{"formula": "CoTiSi", "sg": "Pnma, No. 62", "case": "under uniaxial strain of -1% in the [100] direction", "xc": "vdW-DF3-opt2", "N(E) within ~0.4 eV of E_F [states/eV per atom]": 0.766}
{"formula": "ZnCoSr2O2Te2", "sg": "P3m1, No. 156", "xc": "HSE06", "largest local magnetic moment (spin contribution) [μ_B]": 2.530}
{"formula": "GeSiC", "sg": "Ima2, No. 46", "xc": "r2SCAN", "longest center-to-vertex distance in the Si coordination polyhedron [Å]": 1.921}
{"formula": "Zn4AuHf", "sg": "P6/mmm, No. 191", "xc": "MACE-MPA-0 (machine-learned potential)", "enthalpy of formation [eV atom⁻¹]": -0.23}
{"formula": "ZrTeSe4", "sg": "C2/m, No. 12", "case": "+1.5% equibiaxial strain in (100)", "xc": "rev-vdW-DF2", "remark": "doubtful", "directionally averaged hole effective mass (harmonic mean) [mₑ]": 0.130}
{"formula": "HgCd2SSe2", "sg": "Cmc2_1, No. 36", "xc": "Stillinger-Weber (force field)", "V/N [Å3/atom]": 26.8}
{"formula": "RhCs3F6", "sg": "Fm-3m, No. 225", "xc": "TM", "remark": "doubtful", "average electron effective mass [mₑ]": 1.56}
{"formula": "AgGaTe2", "sg": "Amm2", "xc": "r2SCAN", "N(E) within ~0.4 eV of E_F [states/eV per atom]": 0.244}
{"formula": "B5PAs2Sb2", "sg": "I-4m2, No. 119", "xc": "r2SCAN", "directionally averaged hole effective mass (harmonic mean) [mₑ]": 0.220, "isotropic shear modulus μ (Hill approximation) [GPa]": 117.4, "Hill-averaged Young's modulus [GPa]": 269.7, "C11 [GPa]": 297.4, "C12 [GPa]": 19.30}
{"formula": "BeMgSi2As4", "sg": "I-4, No. 82", "case": "-2% equibiaxial strain in (001)", "xc": "MN15", "computed energy gap [eV]": 3.01}
{"formula": "HfSnPt2S8", "sg": "P2/m", "case": "on the lattice of HfSnPt2Se8", "xc": "rev-vdW-DF2", "average electron effective mass [mₑ]": 0.53}
{"formula": "GeSi6C", "sg": "R3m, No. 160", "xc": "r2SCAN", "enthalpy of formation [eV atom⁻¹]": 0.23}
{"formula": "MoWS4", "sg": "P-6m2, No. 187", "experiment": "Mo0.5W0.5S2 (alloy, 2H, P63/mmc): smallest direct gap 1.94 eV (80 K, reflectance spectroscopy)", "xc": "PBEsol0", "computed lowest direct band-gap energy E_dir [eV]": 2.672}
{"formula": "CuLaGe", "sg": "P-6m2, No. 187", "case": "(0001) in-plane biaxial strain of +1.5%, no out-of-plane cell relaxation", "xc": "WC", "softest optical mode frequency at q = 0 (negative if unstable) [cm^-1]": 84.82}
{"formula": "Au4B4TeSSe6", "sg": "P1, No. 1", "xc": "PBEsol", "enthalpy of formation [eV atom⁻¹]": 0.03}
{"formula": "Sn3GePb10", "sg": "R3m, No. 160", "xc": "PBEsol", "V/N [Å3/atom]": 38.4}